{"formula": "Cs3ClBr2", "sg": "P-3m1", "case": "(10-10) surface, 8.7 Å film", "xc": "PBEsol+D3(BJ)", "remark": "doubtful: it includes the strain energy of another functional's geometry", "specific surface energy [J/m^2]": 0.37}
{"formula": "chalcopyrite magnesium germanium arsenide", "case": "Au_Mg, sublattice concentration 1/8", "xc": "DFT (PBEsol)", "energy of substitution [eV]": 1.52}
{"formula": "CsKS2", "sg": "Imm2", "xc": "MACE-MPA-0 (machine-learned potential)", "remark": "doubtful: it relaxed to a cell whose proportions differ from the given one's by over 8%", "bulk elastic modulus [GPa]": 15}
{"formula": "niobium trisulfide-I", "case": "Ti_Nb (site 2 of 2), sublattice concentration 1/8", "xc": "HSE06+D3(BJ)", "remark": "doubtful: the cell isn't fully relaxed", "calculated largest gap near EF [eV]": 0.360, "calculated E_gap (HOMO-LUMO) [eV]": 0.000, "expt.": "undoped NbS3 (P-1): band gap = 1.0 eV (photoconduction edge)"}
{"formula": "BaAuFeF6", "sg": "C2", "xc": "r2SCAN meta-GGA", "remark": "doubtful: two programs disagree under PBEsol", "magnetic moment per atom [μB per atom]": 0.56}
{"formula": "Hf2AsP", "sg": "P63/mmc", "xc": "HISS", "DOS within ~0.4 eV of EF [states/eV per atom]": 0.194}
{"formula": "SnSi2N4", "sg": "Pm", "xc": "GFN1-xTB (tight binding)", "remark": "doubtful", "mh* (harmonic average over directions) [m0]": 3.834}
{"formula": "fluorite-type nickel disilicide", "case": "Be_Ni, sublattice concentration 1/8", "xc": "DFT-LDA", "remark": "doubtful: it includes the strain energy of another functional's geometry", "energy of substitution [eV]": 2.17}
{"formula": "gallium tantalate", "sg": "Cmmm", "case": "S_O (next to 1 Ga and 2 Ta), sublattice concentration 1/16", "xc": "WC", "remark": "doubtful: it includes the strain energy of another functional's geometry", "energy of substitution [eV]": 4.20}
{"formula": "NaO", "sg": "P63/mmc", "xc": "DFT (PBEsol)", "calculated direct gap Eg,dir [eV]": 1.815}
{"formula": "IrPdSi2", "sg": "P21/m", "case": "(010) surface, 7.0 Å film", "xc": "HSE06 hybrid DFT", "calculated VBM–CBM gap [eV]": 0.00}
{"formula": "AuGaS2", "sg": "Cc", "case": "(010) face, 4.2 Å thick film", "xc": "HISS", "calculated VBM–CBM gap [eV]": 3.02}
{"formula": "A-type yttrium(III) oxide", "sg": "P-3m1", "case": "Ba_Y, sublattice concentration 1/18", "xc": "RS-DDH", "remark": "doubtful: the k-mesh, or the interpolation on it, may be too coarse", "calculated largest gap near EF [eV]": 5.447, "calculated E_gap (HOMO-LUMO) [eV]": 0.767, "expt.": "undoped Y2O3 (Ia-3): band gap = 5.8 eV"}
{"formula": "HfTaSe", "sg": "P4/nmm", "case": "2D form, 3 layers thick", "xc": "HSE03", "calculated VBM–CBM gap [eV]": 0.00}
{"formula": "Sn3S5Se", "sg": "P31m", "case": "2D form, 1-layer-thick film", "xc": "rVV10", "mh* (harmonic average over directions) [m0]": 0.504}
{"formula": "LiBa2AgP2", "sg": "P-6m2", "case": "Pd_Li, sublattice concentration 1/4", "xc": "HISS", "calculated largest gap near EF [eV]": 1.004, "calculated E_gap (HOMO-LUMO) [eV]": 0.000}
{"formula": "V12MnAl3", "sg": "Pmmm", "case": "neutral Vac_V (site 2 of 5), vs. pure elements, 32 atoms/cell", "xc": "DFT (PBEsol)", "E_form [eV]": 2.28}
{"formula": "Li2Ta5NbO16", "sg": "Pc", "xc": "r²SCAN+rVV10", "LiNb3O8–LiTa3O8 mixing energy (P21/c endmembers as reference) [meV atom⁻¹]": -1.022}
{"formula": "2H-niobium ditelluride", "sg": "P63/mmc", "case": "2D form, 3 layers thick", "xc": "r²SCAN+D3(BJ)", "vacuum work function [eV]": 5.26}
{"formula": "ZrTiPd", "sg": "P4/nmm", "xc": "BEEF-vdW", "E_form [eV atom⁻¹]": -0.43}
{"formula": "PtAgF4", "sg": "Fmmm", "case": "Cd_Ag, sublattice concentration 1/4", "xc": "rMS-RPBEl", "DOS within ~0.4 eV of EF [states/eV per atom]": 0.912}
{"formula": "Zr5Ge3O", "sg": "P-31m", "case": "Pb_Zr (8-fold site), sublattice concentration 1/30", "xc": "PET-OMat-S (machine-learned potential)", "energy of substitution [eV]": 3.24}
{"formula": "Ga2BiSbO8", "sg": "Cmmm", "xc": "r2SCAN meta-GGA", "unit-cell parameter a [Å]": 6.462, "lattice constant b [Å]": 6.635, "c [Å]": 6.288}
{"formula": "KAcCl4", "sg": "Fd-3m", "xc": "HSE06 hybrid DFT", "unit-cell parameter a [Å]": 14.49, "density [g/cm^3]": 3.565, "mean nearest-neighbour (NN) spacing [Å]": 3.025, "K–neighbour distance averaged over the 8 closest atoms [Å]": 3.277}